{"formula": "T′-phase La₂CuO₄", "xc": "r²SCAN+SOC", "volume [Å³/atom]": 14.4, "experimental value": "La2CuO4 (Cmce): volume 13.58 Å³/atom (diffraction)"}
{"formula": "CaSbN", "sg": "P21/m", "xc": "r2SCAN", "volume [Å³/atom]": 20.7}
{"formula": "Zn₂Ga₂O₅", "sg": "R3m", "xc": "PBEsol", "volume [Å³/atom]": 10.9}
{"formula": "Ta₂Nb₄Mo₃W₃", "sg": "I4/mmm", "xc": "PET-OMAD-S (machine-learned potential)", "volume [Å³/atom]": 16.4}
{"formula": "MnGa2In6", "sg": "P-62m", "xc": "MACE-MPA-0 (machine-learned potential)", "remark": "doubtful: it relaxed to a cell whose proportions differ from the given one's by over 8%", "volume [Å³/atom]": 23.2}
{"formula": "TiCd2Sn", "sg": "P4/mmm", "xc": "PBEsol", "volume [Å³/atom]": 19.5}
{"formula": "ordered Na₀.₇₅Li₁.₂₅Te", "sg": "P-43m", "xc": "r2SCAN", "volume [Å³/atom]": 26.6}
{"formula": "SrMgAg₅", "sg": "I-4m2", "case": "-1.5% uniaxial strain along [001]", "xc": "r2SCAN", "volume [Å³/atom]": 20.5}